First-principles data

* Er8CoGa3 (P63mc): r2SCAN meta-GGA cell volume per atom 24 Å3/atom
* TaMoC (C2/m, monoclinic): r2SCAN meta-GGA cell volume per atom 13 Å3/atom
* Rb4GeO4 (P21/c, monoclinic): r2SCAN meta-GGA cell volume per atom 21 Å3/atom; vs measured: volume = 20.65 Å³/atom (diffraction)
* ScCoGa (C2/m, monoclinic): r2SCAN meta-GGA cell volume per atom 16 Å3/atom